Simulation summary

| compound | space group | method | volume [Å³ per atom] | observed |
|---|---|---|---|---|
| HfTiZn | I4mm | r²SCAN | 17.8 | - |
| Ca3UO6 (tricalcium uranate) | P2_1/c | r²SCAN | 14.1 | Ca3UO6 (P21): volume = 14.16 Å³/atom (diffraction) |